DFT results

crystal, symmetry, case, functional, remark, result, experimental value
CdCuSi, No. 216, -, r²SCAN+D3(BJ), -, ΔH_f 0.27 eV atom⁻¹, -
Be2Se5Zn3, No. 160, -, GW (G0W0@r²SCAN), -, theoretical energy gap 3.33 eV, -
rock salt tantalum carbide, -, +0.8% biaxial strain in the (110) plane, DFT (PBEsol), -, e-ph coupling constant 0.801; mean free path l_e of conduction electrons at 300 K 4.443 nm, unstrained TaC (Fm-3m): electron–phonon coupling constant = 0.62
InS3Sc, No. 11, -0.75% uniaxial strain along [010], HSE06+D3, -, cell volume per atom 24.6 Å³ per atom, -
AgAs2In3S2, No. 115, at 3 GPa, r2SCAN meta-GGA, without LO-TO splitting, highest optical phonon frequency at Γ 304 cm^-1, -
CuGaPt2, No. 123, -, DFT-LDA, -, cell volume per atom 13.5 Å³ per atom, -
lithium magnesium borate, No. 2, -, SevenNet-0 (machine-learned potential), -, cell volume per atom 9.9 Å³ per atom, -
GaAlN2, Pmn21, -1.5% biaxial strain in the (001) plane, rMGGAC, "doubtful: the run may have ended in a false, metastable or unconverged electronic or spin state", theoretical energy gap 3.79 eV, -
Al2As2BP, No. 119, -, r²SCAN+D3(BJ), -, m_e* 0.37 m0, -
BiS2, C2/m, -, HSE06+D3(BJ), -, lowest zone-center optical phonon frequency (negative if imaginary) 34.06 cm^-1, -
wurtzite GaP, P63mc, -, HISS, -, theoretical energy gap 2.49 eV, "GaP (P63mc): band gap = 2.19 eV (nanostructure, film, 10 K, photoluminescence excitation)"
CdHgZn3S3Te2, Cm, -, optPBE-vdW, -, ΔH_f -0.55 eV atom⁻¹, -